| formula | symmetry | case | functional | volume [Å³ per atom] | experimental value |
|---|---|---|---|---|---|
| fluorite TiO2 | - | at 6 GPa | LAK | 9.2 | TiO2 (P42/mnm) at ambient pressure: volume = 10.40 Å³/atom (diffraction) |
| Co3NiSi8 | #139 | +2.25% biaxial strain in the (001) plane | PBE | 13.2 | - |
| zincblende AlP | #216 | - | AM05 | 20.7 | - |
| CoAgCuAl | #119 | -2% biaxial strain in the (001) plane | PBEsol | 12.8 | - |
| Ga2InP3 | #156 | -1.5% biaxial strain in the (0001) plane | PET-OMAD-S (machine-learned potential) | 21.4 | - |
| Cd2SSe | #115 | - | PET-OMAD-S (machine-learned potential) | 26.4 | - |
| IrPt3Si4 | #6 | - | PET-OMat-S (machine-learned potential) | 15.1 | - |
| NbVO5 | #8 | +2.4% biaxial strain in the (010) plane | optB88-vdW | 13.7 | - |
| GePbCSn | #156 | - | PBEsol | 22.1 | - |
| Zn4SnSiO8 | I-4 | -1.5% biaxial strain in the (110) plane | rigid-ion Morse (force field) | 12.2 | - |
| In2NSb | #115 | - | PET-MAD-S 1.6 (machine-learned potential) | 23.8 | - |
| SnSi2O6 | #21 | at 2 GPa | r2SCAN+SOC | 15.7 | - |
| Y2ScInN4 | #119 | - | PBE | 13.6 | - |
| AgSb2AlS5 | #156 | - | r2SCAN+rVV10 | 20.8 | - |
| Bi2O2Se | #139 | -4.5% uniaxial strain along [001] | PBEsol | 17.8 | unstrained Bi2O2Se (I4/mmm): volume = 18.49 Å³/atom (diffraction) |
| WTiAl10 | #149 | - | PBEsol | 15.6 | - |